Calculated properties

Crystal  Symmetry  Case  Functional  Remark  Result  lab value
orthorhombic Mn₃Ru₂Ge₃  Cmcm  -  GGA-PBE  -  a 3.979 angstrom; b-axis length 10.20 angstrom; lattice constant c 12.26 angstrom  -
δ′-niobium nitride  P6₃/mmc  -  GGA-PBEsol  -  ρ 8.403 g/cm3; mean nearest-neighbour distance 2.215 angstrom; a 2.900 angstrom; lattice constant c 5.802 angstrom; Nb-site bond length averaged over the 6 nearest neighbours 2.215 angstrom  a = 2.968, c = 5.535 Å (δ', anti-NiAs type, nominal formula, NbNx); NbN (cubic, Fm-3m): density = 8.36 g/cm³
monoclinic Nb₂Se₃  P2₁/m  +2.4% uniaxial strain along [100]  GFN1-xTB (tight binding)  -  cell volume per atom 18.4 Å3/atom  unstrained Nb2Se3 (P21/m): volume = 20.02 Å³/atom (diffraction)
tetragonal ordered InP₀.₅As₀.₅  I4̄2d  -  GFN1-xTB (tight binding)  -  K_0 60 GPa  -
ilmenite silver antimonate  -  -  PET-OMAD-S (machine-learned potential)  -  cell volume per atom 13.7 Å3/atom  AgSbO3 (Fd-3m): volume = 13.44 Å³/atom (298 K, diffraction)
monoclinic Cd₅PbS₆  Cm  -  r2SCAN meta-GGA  -  ρ 4.949 g/cm3; mean nearest-neighbour distance 2.561 angstrom; a 7.246 angstrom; b-axis length 12.83 angstrom; lattice constant c 7.372 angstrom; lattice parameter β (conventional cell) 109.7 deg  -
β-quartz silica  -  -0.8% biaxial strain in the (0001) plane  Vashishta (force field)  without LO-TO splitting  top zone-centre optical mode 605 cm⁻¹  unstrained SiO2 (rutile (stishovite), P42/mnm): highest zone-centre phonon = 967 cm⁻¹ (Raman scattering)
orthorhombic BaTiTe₂H₂  Pmm2  -  GGA-PBEsol  doubtful: the gap is so narrow that the bands may be inverted  directional harmonic mean hole mass ⟨1/m_h*⟩⁻¹ 0.290 mₑ  -
CaF2-type platinum dialuminide  -  -  AM05  -  K_0 140 GPa  -
Pb4SSe2Te  C2/m  +2% uniaxial strain along [010]  GGA-PBEsol  -  E_strained − E_unstrained 1.954 meV per atom; axial stress under uniaxial loading (tensile positive) 1.104 GPa  -
anti-CdI2-type silver oxide  -  +2% uniaxial strain along [11-20]  GGA-PBE  -  mean transverse normal strain -0.730 %  -
L12 Cu₃Ag  Pm3̄m  -2% biaxial strain in the (001) plane  AM05  doubtful  ⟨v_F⟩ 8.556 10⁵ m/s  -
tetragonal Cr₄Co₄Ga₇  I4/mmm  -  GGA-PBE  -  magnetic moment 0.08 μ_B/atom  -
defect chalcopyrite cadmium gallium telluride  -  -  DFT-LDA  -  electron effective mass m* 0.30 mₑ  -
ScGaAl2N4  Cm  -3% uniaxial strain along [010]  GGA-PBEsol  -  electron effective mass m* 0.29 mₑ  -
wurtzstannite silver zinc tin sulfide  -  -  GGA-PBE  -  electron effective mass m* 0.11 mₑ  -